DFT results

lutetium osmium germanide (LuOsGe) (P-62m); r2SCAN; formation energy -0.6 eV per atom
WSe2 grown at 1100 °C (anion share 0.3) with Nb at a doping level of 10^19.6 cm⁻³; HSE06 with charged-cell correction; acceptor level 0.139 eV
potassium yttrium copper sulfide (K4Y3Cu3S8) (C2/m); r2SCAN; density 3.41 g/cm³; energy above competing phases 17 meV/atom; cohesive energy 4.48 eV/atom
La2Pr2O4Se3 (Amm2), (100) face; the study of adsorption in HSE06 (starting from r2SCAN's structures); adsorption energy of H by HSE06 0.04 eV
Na2SrGeO4 (P-421c); r2SCAN; density 4.09 g/cm³; energy above competing phases 39 meV/atom; cohesive energy 4.61 eV/atom
barium silver arsenide (BaAgAs) (P4/nmm); r2SCAN+rVV10; magnetic moment 0.0 μB per atom
YPd2Ge2 (I4/mmm); r2SCAN; volume 18 Å³ per atom
magnesium iodide (Mg2I3) (P-31m), (20-21) face; r2SCAN+rVV10 (remark: perhaps lowered by a distortion); surface energy 0.1 J/m²
Si: silicon with 1 Ga added and 3 Si removed, structure 73d0b1; our DFT code (PBEsol); energy from the start 0.00 eV
Ti2Mo5S13 (R3); LDA; density 5.00 g/cm³; states at Fermi level 0.20 per eV per atom
thallium oxychloride (TlOCl) (Pmmn); r2SCAN+rVV10; magnetic moment 0.0 μB per atom
V3B4 (Immm); r2SCAN; density 5.51 g/cm³; cohesive energy 6.42 eV/atom; states at Fermi level 0.377 per eV per atom; vs experiment: density = 5.427 g/cm³ (X-ray density)
DyRu2SiC (Cmcm); r2SCAN; density 9.03 g/cm³; energy above competing phases -77 meV/atom; states at Fermi level 0.44 per eV per atom
LuRh intermetallic (Pm-3m); r2SCAN+rVV10; density 12.63 g/cm³; cohesive energy 6.23 eV/atom; states at Fermi level 0.31 per eV per atom
scandium niobate (ScNbO4) (I41/a); r2SCAN; magnetic moment 0.0 μB per atom
cesium lithium oxide (CsLiO) (P4/nmm); DD-r2SCANH with spin-orbit coupling; calculated band gap 5.0 eV
simple cubic arsenic, (221) face; r2SCAN; surface energy 0.3 J/m²
lanthanum magnesium tin oxide (La2MgSnO6) (R-3); r2SCAN; density 6.66 g/cm³; energy above competing phases 14 meV/atom; cohesive energy 6.05 eV/atom
Zn ZIF with CH3 at position 2 and F at 4 and 5; r2SCAN-D4; stiffness under even strain 9.69 GPa; largest sphere that fits 10.3 Å
PbHg3Si2F18 (P-3); HSE06+D3; formation energy -2.4 eV per atom
zirconyl sulfate (ZrO(SO4)) (C2/c); HSE06; calculated least direct gap 5.17 eV
WTeSe (P-3m1); vdW-DF-cx; formation energy -0.3 eV per atom
barium diuranate (BaU2O7) (I4/mmm); r2SCAN+rVV10; density 8.35 g/cm³; energy above competing phases 136 meV/atom; cohesive energy 6.69 eV/atom
CaB2C2 (I4/mcm); HSE06; calculated least direct gap 1.69 eV
H2N–Si–CH2–Si–OH dimers at +0.5% strain; PBE; strain and crowding energy 0.13 eV per dimer; ionisation energy 3.92 eV
scandium diiodide (ScI2) (P-3m1); r2SCAN+rVV10; density 5.00 g/cm³; cohesive energy 3.66 eV/atom; states at Fermi level 0.61 per eV per atom
titanium molybdenum sulfide (TiMoS) (P4/nmm), (001) face; r2SCAN; surface energy 0.1 J/m²
2H-MoS2 (P63/mmc), (0001) surface; r2SCAN+rVV10; ionization energy 5.7 eV; vs experiment: MoS2 (2H monolayer, P63/mmc): ionisation energy = 6.02 eV (monolayer, UPS)
GaP, doped with 10^19.72 cm⁻³ Be, grown at 750 °C with anion share 0; VASP (PBEsol); log10 of the holes per cm³ 19.71; log10 of the compensating charge per cm³ 17.38; supersaturation 0.0157 eV
ScGeSbO6 (P312); r2SCAN; density 5.58 g/cm³; cohesive energy 5.34 eV/atom
CuAlTe2 (I-42d); r2SCAN+rVV10; volume 27 Å³ per atom
LaAu2 intermetallic (Imma), spin-paired calculation; r2SCAN+rVV10; density 12.53 g/cm³; cohesive energy 4.81 eV/atom; states at Fermi level 0.767 per eV per atom